Calculated properties

Crystal; Space group; System; experiment; Theory; Remark; Volume [Å³ per atom]
CaSc2In3; P4/mmm; -; -; r2SCAN; -; 24.2
cubic sodium antimonide; Fm-3m, cubic; -; Na3Sb (P63/mmc): volume 29.48 Å³/atom (diffraction); r2SCAN; -; 25.8
monoclinic Li2ScYSe4; P2/m, monoclinic; -; -; PET-MAD-S 1.6 (machine-learned potential); -; 21.8
Nb2Pd; P4/nmm; at 2 GPa; -; HSE12s; -; 16.6
cubic VRuIrGa; F-43m, cubic; pressurized to 3 GPa; -; PBEsol; -; 13.3
Sn3Se4Te2; P-3m1; -; -; rev-vdW-DF2; doubtful: it relaxed to a cell whose proportions differ from the given one's by over 8%; 28.6
rhombohedral Ca2Pd3In; R-3m, rhombohedral; -; -; optB88-vdW; -; 20.7
rhombohedral Pb3GeS3Se; R3m, rhombohedral; -; -; PBEsol; -; 24.6
monoclinic Ba2SrCaS4; P2/m, monoclinic; uniaxial strain ∥ [100]: +2.25%; -; HSE06; -; 29.3
monoclinic Cs4SiGeS6; Cm, monoclinic; -; -; optB88-vdW; -; 33.5
tetragonal silicon disulfide (SiS2); I4/mcm, tetragonal; -; SiS2 (I-42d): volume 21.34 Å³/atom (diffraction); LDA; -; 16.7
orthorhombic B2NP; Pmn2_1, orthorhombic; -; -; PBEsol; -; 8.5
cubic zirconium(IV) sulfide (ZrS2); Fd-3m, cubic; -; -; LAK; -; 24.5
D022 VNi3; I4/mmm; -0.8% uniaxial strain along [001]; unstrained VNi3 (I4/mmm): volume 11.14 Å³/atom (diffraction); PBEsol; -; 10.7
zinc-blende AlP; F-43m; -; -; PBEsol+D3; -; 20.2
tetragonal ScAl2N3; I-4m2, tetragonal; uniaxial strain ∥ [001]: +2%; -; r2SCAN; -; 11.8
monoclinic Ca2VAsO7; Cm, monoclinic; uniaxial strain ∥ [100]: +1%; -; PBEsol; -; 14.5
Au; R-3m; -; Au (Fm-3m): volume 16.96 Å³/atom (diffraction); rSCAN; -; 17.6
h-TiAl2; -; -; volume 16.09 Å³/atom (diffraction); EAM (force field); -; 16.6
tetragonal LaAuIn5; P4/mmm, tetragonal; -; -; PBEsol; -; 24.8
Fr2AgScBr2Cl4; I4/mmm; -; -; r²SCAN+SOC; -; 30.9
orthorhombic RbLiBr2; Immm, orthorhombic; uniaxial strain ∥ [100]: +0.75%; unstrained RbLiBr2 (Cmcm): volume 31.56 Å³/atom (diffraction); r²SCAN+SOC; -; 31.6
Ni3Sn-type Sc3In; -; -; volume 23.13 Å³/atom (diffraction); PET-OMat-S (machine-learned potential); -; 23.3
orthorhombic Pb5Si3; Amm2, orthorhombic; -; -; r2SCAN; -; 32.4